Simulation summary

Within GGA-PBEsol, Mn5Sn6 in Immm, no. 71 (remark: not the ground state) is found to have an electronic DOS in a window of about ±0.4 eV centered on the Fermi energy of 0.842 states/eV per atom, a spin polarization P close to the Fermi level of -24.82 % and a largest local spin magnetic moment μ_spin of 3.081 μB.

Xe in Im-3m, no. 229 was studied in QSGW, where its calculated minimum direct band gap equals 10.39 eV and its median energy of optical excitations equals 14.26 eV. Measurements on Xe (Fm-3m) find a band gap of 9.33 eV (limit of the j=3/2 exciton series).

Ti5Fe4Rh in P4/mmm, no. 123 was studied in optB88-vdW, where its heat of formation equals -0.5 eV per atom.

Within PBEsol+DMFT, Ca2RuO4 in Cmce (at 16 GPa) is found to have a maximum long-time d-shell magnetic moment in the paramagnetic phase of 1.022 μB, a largest instantaneous d-shell magnetic moment of 1.763 μB and a quasiparticle mass renormalisation of 2.607.